DFT results

We ran HSE on CaLaZn (110) [No. 107] (7.6 Å film) and found that its calculated band gap is 0.00 eV.

When V_{Ti}⁰ (next to 6 C) in TiMoCN [No. 164] (32-atom cell, from the pure elements) is calculated with GGA-PBEsol, the energy of formation is 5.19 eV.

We ran MS-B86bl on LaRh₂ (10-10) [No. 194] (13.9 Å film) and found that its electronic DOS in a window of about ±0.2 eV centered on the Fermi energy is 0.884 states/eV per atom.

When BaIr₂B₂ (101) [No. 139] (11.1 Å film) is calculated with r²SCAN, the calculated band gap is 0.00 eV.

When V_{Mn}⁰ in La₂MnIr₃ [No. 166] (24-atom cell) is calculated with HSE, the electronic DOS in a window of about ±0.4 eV centered on the Fermi energy is 0.494 states/eV per atom, the spin polarization around the Fermi energy is 5.17 %, the M_tot per cell is 11.46 Bohr magnetons and the largest on-site spin moment is 4.098 Bohr magnetons.

When InGa₂As₂Sb (010) [No. 8] (4.2 Å film) is calculated with GGA-PBEsol, the VBM depth below vacuum is 5.06 eV.

We ran r2SCAN+rVV10 on Ni substituting for Cu (next to 4 Cu and 8 Rh) in Rh4Cu5 [I4/mmm] (1 in 15) and found that its electronic DOS in a window of about ±0.4 eV centered on the Fermi energy is 1.070 states/eV per atom.

We ran GGA-PBEsol on Au₂CuSn₄ [No. 12] and found that its electronic DOS in a window of about ±0.2 eV centered on the Fermi energy is 0.332 states/eV per atom, its polycrystalline shear modulus in the Voigt-Reuss-Hill approximation is 26.67 GPa, its aggregate Young's modulus Y (VRH) is 71.79 GPa, its ν_H is 0.346, its longitudinal sound speed in the polycrystalline material is 3.359 km s⁻¹ and its polycrystalline transverse sound velocity is 1.631 km s⁻¹.

We ran HISS+SOC on V_{S}⁰ (6-fold site) in a sheet of Sb₂STe₂ (40-atom cell) (remark: doubtful: the cells may differ in a second way, such as a distortion that only some of them made, so their differences needn't come from the stated change) and found that its electron affinity (EA) is 4.39 eV.

We ran DFT-LDA on Ti₄ZnGa₁₁ [No. 99] and found that its heat of formation is -0.44 eV atom⁻¹.

When the (110) surface of FeNi2 [I4/mmm] (5.2 Å film) is calculated with r2SCAN+rVV10, the electronic DOS in a window of about ±0.2 eV centered on the Fermi energy is 0.940 states/eV per atom, the spin polarization around the Fermi energy is -72.01 % and the largest on-site spin moment is 3.213 Bohr magnetons.

We ran r2SCAN+rVV10 on an isolated sheet of ZnTeMoO₆ [No. 18] (1 layer) and found that its heat of formation is -1.66 eV atom⁻¹.

We ran HSE on In_{Pb} (site 2 of 3) in MgPb₃SnS₅ [No. 8] (1 in 9) and found that its calculated largest energy gap near the Fermi level is 0.444 eV and its calculated energy gap between occupied and unoccupied states is 0.000 eV.

We ran optPBE-vdW on CdZnSe₂ (100) [No. 31] (4.1 Å film) and found that its calculated band gap is 2.17 eV. In experiments on bulk CdZnSe2 (alloy, F-43m), the band gap is 2.1 eV (experimental value quoted from Adachi's 2009 compilation).

We ran r²SCAN on InSb-I and found that its mean atomic volume is 35.3 Å^3/atom. Experimentally, InSb (F-43m) has a volume of 33.85 Å³/atom (diffraction).

When V₃SnSe₈ [No. 164] is calculated with MACE-MPA-0 (machine-learned potential) (remark: doubtful: it includes the strain energy of another functional's geometry), the ΔE_mix vs. P-3m1 SnSe₂ and P-3m1 VSe₂ is 80.53 meV atom⁻¹.

When Np₂NSb (11-20) [No. 166] (10.0 Å film) is calculated with GGA-PBEsol, the electronic DOS in a window of about ±0.2 eV centered on the Fermi energy is 2.745 states/eV per atom and the spin polarization around the Fermi energy is 80.07 %.

We ran rVV10 on Br_{S} (next to 3 Nb) in NbPtS₄ [No. 164] (1 in 16) and found that its substitution energy is -0.41 eV.

We ran EV93 on a (11-20) thin film of MgCN₂ (about 8 Å thick) and found that its VBM depth below vacuum is 4.89 eV.

We ran HSE on the (001) surface of TaRh2 [I41/amd] (17.9 Å film) and found that its calculated band gap is 0.00 eV.

We ran HSE on HfTaNb (11-20) [No. 156] (11.7 Å film) and found that its calculated band gap is 0.00 eV.

We ran PBEsol+DMFT on Cr substituting for Fe in FeRh2S4 [I41/amd] (1 in 4) and found that its max. long-lived d moment (PM state) is 3.067 Bohr magnetons and its maximum instantaneous local moment of a d shell is 3.404 Bohr magnetons.

We ran MS-B86bl on TiNb2Mo3 [P4/mmm] and found that its calculated band gap is 0.00 eV.

When Ba₂IrRh₃Ga₁₀ [No. 8] is calculated with r²SCAN, the heat of formation is -0.59 eV atom⁻¹.